Calculated properties

[r2SCAN+SOC] hexagonal LuThAl6 in P-6m2, no. 187: formation energy = -0.42 eV per atom
[PBEsol+D3(BJ)] trigonal ordered Mg0.5Zn0.5Se in P3m1, no. 156: hole mass (harmonic mean over directions) = 0.329 m_e
[r2SCAN0] rhombohedral silver cobaltite (AgCoO2) in R-3m, no. 166, (11-20) surface, 8.5 Å thick film (remark: doubtful: the step to a band edge, which was taken from another method's bands, may not hold here): calculated smallest direct gap = 3.170 eV
[revPBE] HfO2 in P42/nmc (remark: doubtful: it includes the strain energy of another functional's geometry): formation energy = -3.30 eV per atom [experimental value: HfO2 (monoclinic, P21/c): formation enthalpy -1113 kJ/mol (298 K)]
[r2SCAN] Tl3AsSeS2 in Cm: volume = 28.6 Å³ per atom
[PBEsol] ordered Hf0.5Zr0.5Se1.5S0.5, 2D sheet: energy of mixing from HfZrS4 and HfZrSe4 as such sheets = -0.826 meV/atom
[AM05] MgInAlO4 in Imma, Ge substituting for Al, 1 in 4 (remark: doubtful: it includes the strain energy of another functional's geometry): substitution energy = 4.80 eV
[PBE] hexagonal LiAg3 in P63/mmc, no. 194: calculated band gap = 0.00 eV
[PBE] tetragonal Ni3Fe(100) slab in I4/mmm, no. 139, 5.3 Å thick film: surface energy = 2.30 J/m²
[LDA] hexagonal ordered Hf0.5Ti0.5N in P-6m2, no. 187: lattice constant a = 2.997 Å, lattice constant c = 5.176 Å, density = 10.49 g/cm³, mean distance to the nearest neighbour = 2.147 Å, mean distance from Ti to its 6 nearest neighbours = 2.132 Å
[r2SCAN] trigonal BaCd2P2 in P-3m1, no. 164: lattice constant a = 4.423 Å, lattice constant c = 7.599 Å [experimental value: a = 4.402 Å (powder, Guinier X-ray diffraction)]
[PBEsol] orthorhombic Ca3NAs(001) slab in Pnma, no. 62, 10.0 Å thick film: electron affinity = 1.59 eV
[r2SCAN] In4AlGaAs6 in Cm, neutral As vacancy (site 3 of 4), 36-atom cell, from the pure elements: formation energy = 2.82 eV
[PBEsol] tetragonal ordered Hf0.5Zr0.5N in P4/mmm, no. 123: bulk modulus = 281 GPa
[PBEsol] orthorhombic iron tetraboride (FeB4) in Pnnm, no. 58, (010) surface, 7.9 Å thick film: density of states within about 0.2 eV of the Fermi level = 0.324 states/eV per atom, spin polarisation near the Fermi level = -16.36 %, largest spin moment on one atom = 0.472 μB
[PBEsol] Sc4AlInN6 in C2/m, (010) surface, 4.7 Å film: work function = 3.27 eV